Simulation summary

1. In2SbP (space group P-4m2, tetragonal): DFT-PBEsol stiffness matrix element C44 30.87 GPa, Poisson's ratio ν_H in the Hill approximation 0.299, calculated Vickers hardness (empirical relation) 3.671 GPa, polycrystalline P-wave velocity 3.989 km/s, transverse elastic wave velocity in the polycrystal 2.135 km/s, elastic-constant Debye temperature T_D 229.1 K
2. LuScTe2BrCl (space group Pmm2, orthorhombic), -3% biaxial strain in the (001) plane: PET-OMAD-S+D3(BJ) (machine-learned potential) wavenumber of the lowest-lying optical phonon at the Brillouin zone centre (negative if imaginary) 22.64 cm⁻¹
3. TiCuAl (space group P4/nmm): MACE-MPA-0 (machine-learned potential) heat of formation -0.26 eV atom⁻¹
4. Rb2K2BeAsP (space group R3m): DFT-r2SCAN low-frequency dielectric constant 7.8
5. Ag2TiCrS4 (silver titanium chromium sulfide) (space group P2/m, monoclinic): DFT-PBEsol (remark: without LO-TO splitting) ω_max(Γ) 459 cm⁻¹
6. K2MgGeS4 (space group I-42m, tetragonal): DFT-r2SCAN low-frequency dielectric constant 7.3
7. Sr2TiO3F2 (space group P4/nmm, tetragonal): DFT-PBEsol (remark: without LO-TO splitting) ω_max(Γ) 878 cm⁻¹
8. Ga3AlAsSb3 (space group Pmm2): DFT (LDA) (remark: without LO-TO splitting) ω_max(Γ) 337 cm⁻¹
9. Tl2PdHgBr6 (thallium palladium mercury bromide) (space group C2/m, monoclinic): SevenNet-l3i5 (machine-learned potential) V/N 37.3 Å^3/atom
10. TiGeS2Se2 (space group P-3m1, trigonal): rVV10 stiffness matrix element C33 40.52 GPa, stiffness matrix element C44 6.40 GPa, Poisson's ratio ν_H in the Hill approximation 0.303
11. SrSn2SbAs (space group C2/m, monoclinic): r²SCAN+rVV10 heat of formation -0.56 eV atom⁻¹
12. PdCuZnAl (space group P4mm): PET-OMat-S (machine-learned potential) stiffness matrix element C44 78.26 GPa, Poisson's ratio ν_H in the Hill approximation 0.359
13. TaNbMn (space group Ima2): DFT-PBEsol heat of formation 0.00 eV atom⁻¹
14. LiCu2Si (lithium copper silicide) (space group Fm-3m, cubic): RPA@r²SCAN heat of formation -0.18 eV atom⁻¹
15. TiSiN2O (space group Cc, monoclinic): DFT-r2SCAN V/N 14.1 Å^3/atom
16. Zr2RuSi2 (zirconium ruthenium silicide) (space group Immm, orthorhombic), -1% uniaxial strain along [001]: PET-OMat-S (machine-learned potential) E_strained − E_unstrained 1.373 meV atom⁻¹, applied uniaxial stress (σ > 0 for tension) -2.571 GPa
17. 8H-SiC, +1.5% uniaxial strain along [1-100]: r²SCAN+D3(BJ)-ATM (remark: without LO-TO splitting) ω_max(Γ) 967 cm⁻¹; vs experiment: unstrained SiC (3-layer polytype, F-43m): highest zone-centre phonon 795 cm⁻¹ (Raman)
18. intermetallic SrPt3Ga2 (space group P6/mmm, hexagonal): DFT-HSE06 stiffness matrix element C33 278.4 GPa, stiffness matrix element C44 59.32 GPa, Poisson's ratio ν_H in the Hill approximation 0.290, polycrystalline P-wave velocity 4.311 km/s, transverse elastic wave velocity in the polycrystal 2.344 km/s, elastic-constant Debye temperature T_D 294.9 K
19. BeHg3S4 (beryllium mercury sulfide) (space group P-43m, cubic): DFT-HSE06 (remark: doubtful: it includes the strain energy of another functional's geometry) heat of formation -0.40 eV atom⁻¹
20. MgCu4Tl (space group F-43m): DFT-PBEsol bulk modulus 109 GPa
21. Sr2PdPtAs2 (space group Pc): rSCAN (remark: doubtful: it includes the strain energy of another functional's geometry) SrPtAs–SrPdAs mixing energy (I41md endmembers as reference) -2.310 meV atom⁻¹
22. In2AlGaSbAs3 (space group Cm, monoclinic): SCAN+rVV10 effective mass of electrons 0.04 m_e
23. intermetallic Zr5Co (space group P4/mmm, tetragonal): DFT-r2SCAN cell length a 3.223 Å, c lattice constant 11.95 Å, ρ_calc 6.890 g/cm3, mean nearest-neighbour distance 2.961 Å, shortest bond length from Zr to its first coordination sphere 2.755 Å, first-shell Zr bond distance (max.) 3.223 Å
24. epsilon-InSe (space group P-6m2, hexagonal): r²SCAN+D4 heat of formation -0.67 eV atom⁻¹; vs experiment: InSe (phase not stated): formation enthalpy -28.2 kcal/mol, or -0.611 eV/atom (298 K, combustion calorimetry)
25. intermetallic CrCu5 (space group Cmmm, orthorhombic): DFT-PBEsol (remark: not the ground state; without LO-TO splitting) ω_max(Γ) 269 cm⁻¹
26. Sr2TeI2 (space group P-3m1, trigonal), +2% biaxial strain in the (0001) plane: r²SCAN+D3(BJ) wavenumber of the lowest-lying optical phonon at the Brillouin zone centre (negative if imaginary) 44.90 cm⁻¹
27. AgCuIn2Te4 (silver copper indium telluride) (space group I-4, tetragonal), at 2 GPa: DFT-r2SCAN computed E_g (direct) 0.560 eV
28. CdHg2ZnS4 (cadmium mercury zinc sulfide) (space group R3m, rhombohedral): DFT-PBEsol (remark: doubtful: the gap is so narrow that the bands may be inverted) effective mass of electrons 0.04 m_e
29. ScZrTi2Sb2 (scandium zirconium titanium antimonide) (space group I4mm, tetragonal): PET-OMat-S (machine-learned potential) frequency of the highest optical mode at Γ in the computed cell 270.5 cm⁻¹
30. KCuCl2 (space group R-3m), +1% biaxial strain in the (0001) plane: B1WC computed VBM–CBM gap 4.79 eV
31. intermetallic CaYSn2 (space group P4/mmm, tetragonal): HSEsol (remark: without LO-TO splitting) ω_max(Γ) 205 cm⁻¹
32. Au2Bi2O2SSe (space group P4mm): r²SCAN+rVV10 wavenumber of the lowest-lying optical phonon at the Brillouin zone centre (negative if imaginary) -119.1 cm⁻¹